Calculated properties

We ran rigid-ion Morse (force field) on β-copper aluminum oxide (remark: doubtful: it relaxed to a cell whose proportions differ from the given one's by over 8%) and found that its volume is 9.2 Å³/atom. Measurements on CuAlO2 (R-3m) find a volume of 10.04 Å³/atom (diffraction).
When ZrSiO4 [I41/amd] is calculated with PBEsol, the volume is 10.9 Å³/atom. As measured, it has a volume of 10.95 Å³/atom (diffraction).
We ran PBE on wurtzite mercury selenide [P63mc] and found that its volume is 30.9 Å³/atom. When HgSe (F-43m) is measured, the volume is 27.98 Å³/atom (diffraction).
We ran MACE-MPA-0 (machine-learned potential) on Pb3SeTe2 [P-3m1] and found that its volume is 33.6 Å³/atom.
When InNaO6Si2 clinopyroxene is calculated with PBE, the volume is 12.1 Å³/atom. When it is measured, the volume is 11.59 Å³/atom (diffraction).
We ran optB86b-vdW on BiCdClO2 [P21/m] and found that its volume is 19.1 Å³/atom. When it is measured, the volume is 18.65 Å³/atom (293 K, diffraction).
When MgTe [Fm-3m] is calculated with PET-OMAD-S (machine-learned potential), the volume is 25.7 Å³/atom. In experiments on MgTe (P63mc), the volume is 32.42 Å³/atom (diffraction).
When BaNb2O6 [P-31m] is calculated with PBE, the volume is 15.9 Å³/atom. As measured, BaNb2O6 (P21/c) has a volume of 13.86 Å³/atom (diffraction).
When GaO3Sc [Cm] is calculated with r2SCAN, the volume is 11.3 Å³/atom.
We ran SevenNet-l3i5 (machine-learned potential) on HfO8Sr4Zr [P2/m] and found that its volume is 15.3 Å³/atom.
We ran PBEsol on PbCd5S5Te [Cm] and found that its volume is 27.1 Å³/atom.
We ran r2SCAN+rVV10 on Si5Ge3 [P-43m] and found that its volume is 21.0 Å³/atom.
We ran PBE on Co2Ag2Si3Ge [Pm] and found that its volume is 14.9 Å³/atom.
When MgCuAl2 [Cmcm] is calculated with PBE, the volume is 16.7 Å³/atom. As measured, it has a volume of 16.55 Å³/atom (diffraction).
We ran r2SCAN on SiSn [Fm-3m] and found that its volume is 22.1 Å³/atom.
We ran PET-OMAD-S (machine-learned potential) on TaW2 [Fmmm] and found that its volume is 16.3 Å³/atom.